Calculations on AuCo4 (I4/m) (FM) with r2SCAN meta-GGA yield a V/N of 12.2 Å^3/atom.

Calculations on GeLi2Se4Zn (Pmn2_1) with r2SCAN meta-GGA yield an enthalpy of formation of -0.91 eV per atom.

Calculations on KNb3O9Rb2 (P3m1) (3 GPa) with HSE06 hybrid DFT yield a V/N of 13.0 Å^3/atom.

With DFT (PBEsol), we obtain for Mn4NiTa5 (P4/mmm) (16 GPa) (remark: doubtful: two programs disagree under PBEsol) a n at 589 nm of 4.773, an extinction coefficient at 589 nm of 3.816 and an extinction coefficient at 193 nm of 3.184.

Calculations on LaRuSi2 (Cmcm) with DFT (PBEsol) yield an elastic Debye temperature θD of 408.9 K.

Calculations on BaGa2Sr (C2) with AM05 (remark: doubtful: it includes the strain energy of another functional's geometry) yield a ΔE relative to the Cmcm configuration of 2.231 meV/atom.

With r2SCAN meta-GGA, we obtain for Ag6InV (P4/mmm) (remark: not the ground state) a total magnetic moment per atom of 0.41 μB/atom.

With DFT-LDA, we obtain for Co4CuNi2Pt (P4mm) (remark: doubtful: it includes the strain energy of another functional's geometry) an enthalpy of formation of 0.11 eV per atom.

Calculations on IrSi2 (Fm-3m) with vdW-DF2 yield a second-order elastic constant C44 of 21.39 GPa, an isotropic Poisson ratio (VRH) of 0.434, a longitudinal wave velocity of the polycrystalline aggregate of 4.435 km/s, a transverse sound velocity vt of the polycrystalline aggregate of 1.516 km/s and an elastic Debye temperature θD of 200.0 K.

With PET-OMat-S (machine-learned potential), we obtain for In2LaPdSi (I4mm) a V/N of 22.8 Å^3/atom.

With BLYP, we obtain for V2Sn (I4/mmm) a calculated E_gap of 0.00 eV.

Calculations on C5H3Br2N (Fmm2) with GW (G₀W₀@r2SCAN) yield a calculated direct band gap of 6.320 eV.

Calculations on MoS2Se2V (P-6m2) with r2SCAN+D3(BJ) yield an electronic DOS in a window of about ±0.2 eV centered on the Fermi energy of 0.270 states/eV per atom, a spin polarization ratio near the Fermi energy of -39.21 %, a VRH shear modulus G of 33.68 GPa, a Young's modulus E in the Hill approximation of 82.09 GPa, a second-order elastic constant C11 of 176.5 GPa and a second-order elastic constant C12 of 37.29 GPa.

With PET-OMAD-S (machine-learned potential), we obtain for Ba2S3Sr (P-3m1) an enthalpy of formation of -2.13 eV per atom.

Calculations on C2PSiTa4 (P-6m2) with PET-OMat-S (machine-learned potential) yield a V/N of 13.7 Å^3/atom.

With PET-OMat-S (machine-learned potential), we obtain for AsCLu3 (Cmcm) a bulk modulus of 89 GPa.

Calculations on Mg5MnPt6 (Immm) with HSE12 (remark: not the ground state) yield a calculated E_gap of 0.00 eV.

With HLE16, we obtain for Cl6CrMgRb (P312) a maximum site-projected spin moment of 3.472 Bohr magnetons.

Experiment gives MnGe (P213) an ordered moment of 1.83 μB (B20 cubic, for Mn, 10 K, neutron powder diffraction). Calculations on B20-type manganese monogermanide with r2SCAN meta-GGA yield an electronic DOS in a window of about ±0.2 eV centered on the Fermi energy of 0.412 states/eV per atom, a spin polarization ratio near the Fermi energy of -13.92 % and a maximum site-projected spin moment of 2.521 Bohr magnetons.

Calculations on C5CrSi3Ta (P3m1) with r2SCAN meta-GGA yield an electronic DOS in a window of about ±0.2 eV centered on the Fermi energy of 0.235 states/eV per atom, a spin polarization ratio near the Fermi energy of -29.63 % and a maximum site-projected spin moment of 2.280 Bohr magnetons.

With MS2, we obtain for As5P3 (P1) (ordered, space group P1, 58% unlike pairs) a calculated direct band gap of 0.250 eV.

With r2SCAN meta-GGA, we obtain for S2Se2SnTi (Cm) (remark: doubtful: it includes the strain energy of another functional's geometry) an enthalpy of formation of -0.87 eV per atom.

Calculations on HfV2C2 (R-3m) (+1.5% uniaxial strain along [11-20]) with r2SCAN meta-GGA yield a cell parameter along the c axis of 21.48 Å, a theoretical density of 8.653 g/cm³, an avg. NN distance rNN of 2.081 Å, a d_min(V–first shell) of 2.031 Å, a distance from vanadium to the furthest atom in its first coordination sphere of 2.050 Å and an average strain perpendicular to the loading direction of -0.314 %.

Calculations on Ta2MoWSi2C6 (Cm) (+1.2% biaxial strain in the (001) plane) with HSE06 hybrid DFT yield a V/N of 12.4 Å^3/atom.

With r2SCAN meta-GGA, we obtain for CuGeSiP3 (Cm) (-1.5% biaxial strain in the (100) plane) an electronic DOS in a window of about ±0.4 eV centered on the Fermi energy of 0.159 states/eV per atom, an energy relative to the unstrained structure of 5.528 meV/atom and a half-trace of the in-plane stress tensor (compression negative) of -3.095 GPa.

Calculations on LiSbSr (P6_3/mmc) with DFT (PBEsol) yield an elastic Debye temperature θD of 281.5 K.

Calculations on AgCNO (Cm) with PBEsol+D3(BJ) yield a V/N of 12.8 Å^3/atom.

With PBEsol+D3(BJ), we obtain for CdHgMgTe4Zn (Pmm2) a V/N of 31.0 Å^3/atom.

Calculations on Br2Cl4CsPtRb (I-4m2) with HSEsol yield a calculated direct band gap of 2.892 eV, a VRH shear modulus G of 7.14 GPa, a Young's modulus E in the Hill approximation of 17.92 GPa, a second-order elastic constant C11 of 22.88 GPa, a second-order elastic constant C12 of 6.06 GPa and a second-order elastic constant C13 of 8.55 GPa.

Calculations on HgSSeZn (R3m) with DFT (PBEsol) yield a VRH shear modulus G of 20.05 GPa, a Young's modulus E in the Hill approximation of 54.09 GPa, a second-order elastic constant C11 of 84.99 GPa, a second-order elastic constant C12 of 41.29 GPa, a second-order elastic constant C13 of 44.22 GPa and a second-order elastic constant C33 of 114.1 GPa.

Calculations on Pt2Se3TaTe3 (P3m1) (with the lattice vectors of VPt2Se3Te3) with rev-vdW-DF2 yield an electronic DOS in a window of about ±0.2 eV centered on the Fermi energy of 0.463 states/eV per atom.

Calculations on NbTaTi10 (C2/m) (+3.6% biaxial (001) strain at constant perpendicular cell length) with r2SCAN meta-GGA yield an electronic DOS in a window of about ±0.4 eV centered on the Fermi energy of 1.582 states/eV per atom, an energy relative to the unstrained structure of 33.29 meV/atom and a half-trace of the in-plane stress tensor (compression negative) of 7.878 GPa.